Computed values

Compound & Symmetry & System & Functional & Volume [Å³ per atom] & experiment \\
\hline
Pb4 S1 Se2 Te1 & No. 22 & (110) plane strained biaxially by -1.5% & HSE06 & 29.5 & - \\
Mg2PbCl6 & P-31m & +1.5% biaxial strain in the (0001) plane & TM & 24.9 & - \\
arsenic monoselenide & No. 14 & under 2 GPa pressure & r²SCAN+D3(BJ) & 24.2 & AsSe (P21/c) at ambient pressure: volume 26.63 Å³/atom (diffraction) \\
Cl6 In1 K4 Tl1 & No. 12 & (010) plane strained biaxially by +0.5% & PET-OMAD-S (machine-learned potential) & 30.9 & - \\
Al3 Ta1 Ti2 & No. 65 & - & PET-MAD-S 1.6 (machine-learned potential) & 16.2 & - \\
Ag1 Cu1 Ta1 & No. 129 & -1.5% [100] uniaxial strain & optB88-vdW & 16.0 & - \\
Au2 In1 Ti3 & No. 123 & under 4 GPa pressure & PBEsol & 16.6 & - \\
Ca2 O4 Ti1 & No. 91 & +0.5% [001] uniaxial strain & PET-OMAD-S (machine-learned potential) & 13.3 & - \\
Au1 Cu4 In1 & No. 65 & - & HSEsol & 13.8 & - \\
Cu4 Mn1 Zn5 & No. 123 & - & LDA & 11.8 & - \\
C1 Ge5 Si8 & No. 160 & - & SevenNet-0 (machine-learned potential) & 20.0 & - \\
NiCo6Ag & P4/mmm & at 9 GPa & EAM (force field) & 11.4 & - \\